Computed values

Experimentally, Co (Fm-3m) has a bulk modulus of 182 GPa (300 K). Co (Fm-3m, cubic) was studied in optB88-vdW, where its K_0 equals 215 GPa.